* K2Sc2As2O (space group I4/mmm), neutral O vacancy, 35-atom cell: DFT (PBEsol) density of electronic states g(E) within roughly 0.4 eV on either side of the Fermi level 0.199 states/eV per atom
* Sn3AsTe2 (space group P-1), Cl substituting for Te, 1 in 12: HSE06 hybrid DFT (remark: doubtful: it includes the strain energy of another functional's geometry) energy of substitution -0.80 eV
* RbNaCdO2 (001) surface (space group No. 15), 4.8 Å film: HSE06 hybrid DFT IP 3.42 eV
* Hf2CN (space group No. 160), neutral V_Hf center (next to 1 C and 3 N), 28-atom cell: r2SCAN+SOC density of electronic states g(E) within roughly 0.4 eV on either side of the Fermi level 0.225 states/eV per atom
* Ti2InS (space group No. 160): PET-OMAD-S (machine-learned potential) GH 54.90 GPa, Young's modulus (Voigt–Reuss–Hill average) 140.0 GPa, elastic constant C11 163.3 GPa, elastic constant C12 59.27 GPa, elastic constant C13 79.46 GPa, elastic constant C33 171.7 GPa
* TiTaSnTe6 (space group No. 1): rVV10 density of electronic states g(E) within roughly 0.4 eV on either side of the Fermi level 0.505 states/eV per atom
* YSiO (11-20) surface (space group No. 166), 3.8 Å film: rev-vdW-DF2 (remark: doubtful: it includes the strain energy of another functional's geometry) surface energy γ 1.35 J/m²
* Ni4Cu5 (space group I4/mmm), (110) surface, 10.5 Å film: r2SCAN+rVV10 calculated band gap 0.00 eV
* Sc4TiN4 (100) surface (space group No. 87), 13.9 Å film: r2SCAN meta-GGA average nearest-neighbor distance 2.094 Å, film thickness t from the outermost nuclear positions 13.32 Å, shortest interatomic distance 1.942 Å
* ThCuPO (100) surface (space group No. 129), 3.9 Å film: HSE06 hybrid DFT (remark: doubtful: it includes the strain energy of another functional's geometry) surface energy γ 1.27 J/m²
* MgCd2HgTe4 (11-20) surface (space group No. 156), 6.9 Å film: HSE06 hybrid DFT IP 5.91 eV
* KLiS (space group P4/nmm), (100) surface, 4.3 Å film: HSE06 hybrid DFT surface energy γ 0.34 J/m²
* BaZn2Sb2 (010) surface (space group No. 62), 6.7 Å film: r2SCAN meta-GGA IP 4.07 eV
* TaFe2Al (space group No. 123), Sn_Al center, 1 in 8: r2SCAN+SOC (remark: doubtful: it includes the strain energy of another functional's geometry) energy of substitution 1.90 eV
* Sc2Ge (space group P4/nmm), (100) surface, 10.1 Å film: HSE03 (remark: doubtful: it includes the strain energy of another functional's geometry) surface energy γ 1.37 J/m²
* LiNbO3-type MgTiO3 (space group No. 161): r2SCAN-L calculated widest DOS gap near the Fermi level EF 3.553 eV, calculated HOMO-LUMO gap 3.553 eV [experimental value: MgTiO3 (geikielite, R-3): band gap = 3.7 eV]
* HfTiMoNi, thin (110)-oriented layer, about 9 Å thick: r2SCAN meta-GGA density of electronic states g(E) within roughly 0.2 eV on either side of the Fermi level 0.798 states/eV per atom
* La2PtAs (space group Cmcm), (001) surface, 8.7 Å film: DFT (PBEsol) density of electronic states g(E) within roughly 0.2 eV on either side of the Fermi level 0.619 states/eV per atom
* Nb2W6Mo3 (100) surface (space group No. 12), 14.2 Å film: HSE06 hybrid DFT (remark: doubtful: it includes the strain energy of another functional's geometry) surface energy γ 3.82 J/m²
* L12 VIr3: r2SCAN meta-GGA density of electronic states g(E) within roughly 0.4 eV on either side of the Fermi level 0.599 states/eV per atom
* UAsS (space group No. 129): r2SCAN meta-GGA volume 21.3 Å3/atom [experimental value: volume = 20.18 Å³/atom (diffraction)]
* RuCo2Ag (space group P3m1), (11-20) surface, 3.9 Å film: DFT-LDA magnetic moment 0.97 μB per atom
* CaPt3P (100) surface (space group No. 107), 8.0 Å film: HSE06 hybrid DFT work function φ 3.90 eV
* Mo2W2PdPt7 (space group No. 25): DFT (PBEsol) volume 14.9 Å3/atom